thortveitite-type yttrium disilicate was studied in r2SCAN (remark: without LO-TO splitting), where its maximum zone-center phonon frequency (no LO-TO splitting) equals 1082 cm^-1.
CsKSbF₆ (space group P3m1) was studied in SevenNet-0 (machine-learned potential), where its compression modulus equals 16 GPa.
Within MACE-MPA-0 (machine-learned potential), YNi₄Al (space group Cmmm) is found to have a volume per atom of 14.2 A^3/atom.
Within MS-PBEl, SrIrRhO₆ (space group P312) is found to have a DOS within ~0.2 eV of EF of 0.725 states/eV per atom, a degree of spin polarisation around EF of -1.74 % and a maximum local spin moment of 0.220 Bohr magnetons.
Within SevenNet-l3i5 (machine-learned potential), ZrCoGe₂Si₂ (space group R3m) is found to have a heat of formation of -0.37 eV per atom.
Within PBEsol, Pb₂AlNbO₆ (space group P4/mmm) is found to have an elastic tensor component C13 of 118.6 GPa, an elastic tensor component C33 of 291.7 GPa, an elastic tensor component C44 of 105.8 GPa, a νH of 0.262, a polycrystalline longitudinal elastic wave velocity vl of 6.139 km/s and a transverse sound velocity vt of the polycrystalline aggregate of 3.484 km/s.
Within HSE06, RuSn4P4 (space group P1) is found to have an effective mass of electrons of 0.27 mₑ.
Within LDA, ordered CoSn₀.₂₅Ge₁.₇₅ (space group P4̄3m) is found to have a DOS within ~0.4 eV of EF of 0.518 states/eV per atom and an energy of mixing ΔE_mix (reference states: CoSn₂ and CoGe₂, both in space group Fm3̄m) of 23.56 meV atom⁻¹.
Ga₂Si₂O₇ (space group Fd3̄m) was studied in PBEsol (remark: without LO-TO splitting), where its maximum zone-center phonon frequency (no LO-TO splitting) equals 924 cm^-1.
Sc₂ZnSi₂ (space group P4/mbm) was studied in MACE-MPA-0 (machine-learned potential), where its volume per atom equals 17.3 A^3/atom.
ScGaAl2N4 (space group P3m1) was studied in r2SCAN, where its computed bandgap energy equals 3.31 eV.
Within HISS, Nb2TiMo (space group Cmm2) (on the lattice of Nb2WMo) is found to have a DOS within ~0.2 eV of EF of 0.956 states/eV per atom and a Fermi velocity averaged over the Fermi surface of 3.792 10⁵ m/s.
LaNi₂P₂ (space group I4/mmm) (pressure: 7.5 GPa) was studied in r2SCAN, where its volume per atom equals 14.6 A^3/atom. Experimentally, LaNi2P2 (I4/mmm) at ambient pressure has a volume of 15.47 Å³/atom (diffraction).
Within PBEsol, As₃BN₄ (space group P4̄3m) (with the lattice vectors of In₃BN₄) (remark: without LO-TO splitting) is found to have a maximum zone-center phonon frequency (no LO-TO splitting) of 700 cm^-1.
Within optB88-vdW, CaRuSi₂ (space group P4/mmm) is found to have a heat of formation of -0.34 eV per atom.
Sc₃CuAl₂ (space group P4/mmm) was studied in r2SCAN, where its volume per atom equals 18.6 A^3/atom.
Within HSE06, Ca₂AgSi (space group Fm3̄m) is found to have a compression modulus of 46 GPa.
SrMg₂Ti₂O₇ (space group Imm2) was studied in r2SCAN, where its heat of formation equals -3.25 eV per atom.
Cd₂Zn₄Se₄STe (space group P1) was studied in PBEsol, where its effective mass of electrons equals 0.09 mₑ.
NbRuRhCu (space group Pmmm) was studied in HSEsol, where its volume per atom equals 13.6 A^3/atom.
Within GW (G0W0@r²SCAN), CaLi₂SiSTe₃ (space group Cm) is found to have a computed bandgap energy of 2.34 eV.
Within r²SCAN+rVV10, ordered W₀.₇₅Mo₀.₂₅Se₂ (space group P6̄m2) ((0001) biaxial strain, ε = +1.2%) is found to have a volume per atom of 21.0 A^3/atom.
Within PBEsol, silver thiophosphate (Ag₃PS₄) (space group Pmn2₁) (+1% (100) biaxial strain, out-of-plane dimension fixed) is found to have a strain energy per atom of 1.830 meV atom⁻¹ and an avg. in-plane stress (+ = tension) of 1.397 GPa.
Within PBEsol, AgCu₂I₄ (space group P4̄2m) ((001) biaxial strain, ε = +1.2%) (remark: without LO-TO splitting) is found to have a maximum zone-center phonon frequency (no LO-TO splitting) of 165 cm^-1.